Calculated properties

Ni2GeSi (space group Pmm2), (110) surface, 4.6 Å film; RPBE; density of states N(E) averaged over approximately EF ± 0.2 eV 0.405 states/eV per atom
SnGeS₄ (space group P2/m), isolated sheet, 2 layers thick; DFT-LDA; theoretical lowest direct band-gap energy E_dir 0.966 eV
PtPdTe₂S₂ (space group Pm), neutral antisite S on the Te sublattice (9-fold site), 24-atom simulation cell, with respect to the elemental phases; PBE+D3(BJ); E_form 0.1 eV
AgCuPdSn (space group Pmn21), (100) surface, 4.5 Å film; DFT (PBE); work function 4.4 eV
In2PAs (space group P-4m2); DFT (PBEsol); cell parameter a 4.229 angstrom; length of lattice vector c 5.987 angstrom; theoretical density 5.203 g/cm^3; average nearest-neighbor distance ⟨dNN⟩ 2.577 angstrom; avg. distance from In to its 4 NNs 2.591 angstrom
Sn₅ZnO₆ (space group Pmm2), isolated sheet, 1-layer; PBE+D3(BJ) (remark: doubtful); ionisation energy 5.1 eV
GeSb₂Se₄ (space group R3m), Ti replacing Sb (site 1 of 2), dopant: Ti, 12.5%; rev-vdW-DF2; cell parameter a 3.997 angstrom; length of lattice vector c 38.91 angstrom; average of the 6 shortest interatomic distances from the doping site 2.641 angstrom; ΔV_atom/V_atom -1.303 %
Hf₃Zr (space group P6̄m2); PET-OMat-S (machine-learned potential); E_f 0.0 eV atom⁻¹
osbornite (titanium nitride), (001) face, thickness t = 10.6 Å; LDA (VWN); density of states N(E) averaged over approximately EF ± 0.2 eV 0.434 states/eV per atom
TiSTe (space group P3m1), neutral Te-on-S antisite, 27-atom cell, from the pure elements; PET-OMat-S (machine-learned potential) (remark: doubtful: it includes the strain energy of another functional's geometry); E_form 1.5 eV
(101) cadmium indium selenide surface (space group I4̄2m), thickness t = 5.2 Å; PBE+D3; electron affinity 4.8 eV
Ge3C (space group P-4m2), neutral Ge vacancy (next to 2 C and 2 Ge), 32-atom cell, Ge-rich; DFT (PBE); E_form 0.8 eV
(112̄0) hexagonal indium nitride surface, thickness t = 9.0 Å; LAK (remark: doubtful: it includes the strain energy of another functional's geometry); specific surface energy 1.5 J m-2
(100) tungsten diarsenide surface (space group C2/m), thickness t = 4.0 Å; DFT (PBE); work function 4.5 eV
InGaPAs (space group R3m), (11-20) surface, 8.1 Å film; DFT-LDA; average nearest-neighbor distance ⟨dNN⟩ 2.408 angstrom; height difference between the highest and lowest nuclei in the film 7.030 angstrom; separation of the closest pair of atoms 2.331 angstrom
ZrPtSi₂ (space group Pmc2₁); r2SCAN meta-GGA; density of states N(E) averaged over approximately EF ± 0.2 eV 0.464 states/eV per atom
Ga₂TeSe (space group Cm), isolated sheet, 1-layer; r2SCAN+D3(BJ); theoretical lowest direct band-gap energy E_dir 2.088 eV [measured: GaTe0.5Se0.5 (alloy, monoclinic, C2/m): band gap 1.8 eV (nanostructure, photoluminescence)]
pyrite-type osmium diselenide, neutral Se vacancy, simulation box of 24 atoms; r2SCAN meta-GGA; density of states N(E) averaged over approximately EF ± 0.4 eV 0.182 states/eV per atom
boron nitride (space group F4̄3m), Zn replacing B, dopant: Zn, 12.5%; mBJ (remark: doubtful); M_tot per cell 1 Bohr magnetons
(112̄0) CaTiO₂Te surface (space group P3m1), thickness t = 3.7 Å; DFT (PBE); specific surface energy 0.3 J m-2
Ge3N4 (space group P31c), C substituting for N (site 3 of 4), 1 in 16; DFT (PBEsol); substitution energy 2.9 eV
(100) TiVGe₂ surface (space group Imm2), thickness t = 8.0 Å; DFT (PBE) (remark: doubtful: it includes the strain energy of another functional's geometry); specific surface energy 1.6 J m-2
LuTiO3Cl (space group C2/m), (100) surface, 14.3 Å film; DFT (PBE); average nearest-neighbor distance ⟨dNN⟩ 2.043 angstrom; height difference between the highest and lowest nuclei in the film 14.72 angstrom; separation of the closest pair of atoms 1.772 angstrom
sodium peroxide (space group P31m), N replacing O (site 1 of 2), 1 in every 18 substituted; r2SCAN meta-GGA (remark: doubtful); maximum site-projected spin moment 0.488 Bohr magnetons